- Ba2AgPd3Zn4 [C222]: HSE calculated band gap 0.0 eV
- ScNiGa2 [Cmcm]: r²SCAN lattice constant a 4.010 Å, lattice constant b 9.517 Å, lattice constant c 6.412 Å, density 6.598 g/cm³, mean distance to the nearest neighbour 2.490 Å, shortest distance between two atoms 2.427 Å [expt.: a = 4.037, b = 9.552, c = 6.467 Å (diffraction, on the paper's own axes)]
- Ca2MgZn4Al3 [P-4m2], neutral Ca_Al (5-fold site), 30-atom host supercell, chemical potentials taken from the elemental phases: rev-vdW-DF2 (remark: doubtful: it includes the strain energy of another functional's geometry) formation energy 1.4 eV
- ZrTi3Ge2 [I4mm], (100) surface, 3.7 Å film: r2SCAN+SOC work function 3.7 eV
- Pu2Pt2In(100) [P4/mbm], 3.8 Å thin film: optB86b-vdW (remark: not the ground state) magnetic moment 2.3 μB/atom
- C40 niobium disilicide: r²SCAN density of states within about 0.2 eV of the Fermi level 0.351 states/eV per atom
- Rh2In5(110) [C2/m], 11.1 Å thin film: BEEF-vdW work function 4.4 eV
- RbLiPbCl6(11-20) [P312], 9.9 Å thin film: r²SCAN ionization potential 7.2 eV
- YMoN3(110) [P21/m], 8.9 Å thin film: r2SCAN+rVV10 electron affinity 3.9 eV
- Au2Ga2Sn(0001) [P63/mmc], 19.1 Å thin film: r2SCAN+SOC surface energy 0.8 J/m2
- LaPd5 [Cmmm]: GGA-PBEsol density of states within about 0.4 eV of the Fermi level 0.744 states/eV per atom
- NbVF6 [Fm-3m], neutral F_i, periodic cell with 32 atoms: r²SCAN (remark: not the ground state; doubtful: the run may have ended in a false, metastable or unconverged electronic or spin state) density of states within about 0.4 eV of the Fermi level 0.480 states/eV per atom, spin polarisation near the Fermi level -54.80 %
- SiN2 [Pa-3], Sn substituting for Si, 1 in 16: optB86b-vdW (remark: doubtful: it includes the strain energy of another functional's geometry) substitution energy 4.6 eV
- ZrTi3N [Pm-3m], neutral Ti vacancy, 40-atom cell, from the pure elements: SG4 (remark: doubtful: it includes the strain energy of another functional's geometry) formation energy 3.8 eV
- Rh2Co [P-3m1]: mBEEF magnetic moment 0.7 μB/atom
- BaCuAs [Cmcm]: vdW-DF density of states within about 0.4 eV of the Fermi level 0.147 states/eV per atom